Computed values

Within LDA, wurtzite MgTe (P63mc) is found to have a volume of 32.5 Å³/atom. In experiments on it, the volume is 32.42 Å³/atom (diffraction).